Computed values

Task: estimate the LDA result for Pb3AsPO8 in R3m (at 2 GPa).
Answer: cell volume per atom 13.1 Å³ per atom

Task: estimate the MACE-MPA-0 (machine-learned potential) result for klockmannite CuSe in P63/mmc.
Answer: cell volume per atom 20.6 Å³ per atom
Measurements on CuSe (P63/mmc) find a volume of 19.31 Å³/atom (diffraction).

Q: What does PBE+U give for CsGd2Ag3Se5 in Cmcm?
A: The cell volume per atom is 27.4 Å³ per atom.
Measurements on it find a volume of 26.35 Å³/atom (diffraction).

Task: estimate the PBEsol result for PbSnO3 in I4/m.
Answer: cell volume per atom 17.0 Å³ per atom
In experiments on PbSnO3 (Fd-3m), the volume is 15.39 Å³/atom (diffraction).

Q: What does SevenNet-0 (machine-learned potential) give for Al4Sb3P in #215 (P-43m ordered phase)?
A: The cell volume per atom is 27.4 Å³ per atom.

Q: What does MACE-MPA-0 (machine-learned potential) give for W3MoB8 in P3m1?
A: The cell volume per atom is 9.3 Å³ per atom.

Task: estimate the SevenNet-0+D3(BJ) (machine-learned potential) result for In5BN4P2 in #156 (-2% isotropic strain within the (0001) plane).
Answer: cell volume per atom 16.2 Å³ per atom

Task: estimate the revTPSS result for PbSnSeTe in P4/mmm.
Answer: cell volume per atom 30.7 Å³ per atom